Computed values

tetragonal Pd6ScTa in P4/mmm, tetragonal, [110] axis strained uniaxially by +1.5% by PBEsol → mean transverse strain -0.426 %
monoclinic GeO8Si3 in P2/m, monoclinic, [100] axis strained uniaxially by -2.4% by PBE0 → calculated smallest direct gap 6.309 eV
PbSnPAs in R3m by HSE06@PBE → calculated smallest direct gap 1.084 eV
orthorhombic Al2GaSb3 in Imm2, orthorhombic, [010] axis strained uniaxially by +0.75% by PBEsol → longest distance from Al to its first shell of neighbours 2.677 Å, mean transverse strain -0.192 %
CuAu-ordered AgInSe2, under biaxial strain of +1.5% in the (110) plane by LDA (remark: without LO-TO splitting) → highest zone-center phonon 209 cm⁻¹; vs experiment: unstrained AgInSe2 (I-42d): highest zone-centre phonon 219 cm⁻¹ (single crystal, polarised far-infrared reflectivity at room temperature)
monoclinic AsIn2N in Cm, monoclinic by r2SCAN (remark: doubtful: the result may have an error that comes from the set-up or the analysis) → mean distance from the In site to its first shell of neighbours 2.354 Å
Zr2NS in P4/mmm by PET-OMAD-S (machine-learned potential) → volume 15 Å³ per atom
trigonal C2SiTa in P3m1, trigonal by r2SCAN (remark: doubtful: it includes the strain energy of another functional's geometry) → formation energy -0.1 eV per atom